Computed values

crystal  symmetry  system  method  volume [Å³ per atom]  measured
CoNaGeO₄  C2/m  no spin  r2SCAN meta-GGA  9.4  -
La2MoO6  P-62m  -  r2SCAN meta-GGA  11.8  La2MoO6 (I-42m): volume = 14.85 Å³/atom (diffraction)
Al₃MoTi₄  R3̄m  -  GGA-PBE  16.1  -
CsVF3  P63/mmc  -  r2SCAN+U  18.4  -
TcLaSrN₄  P2₁  -  r2SCAN+rVV10  17.1  -
Cu₂Rh  P3̄m1  -  GGA-PBEsol  12.2  -
Bi₆AuPtBa₂  Fm3̄m  -  r2SCAN+rVV10  34.4  -
L21 SnTiRu₂  -  -  r2SCANh  15.1  -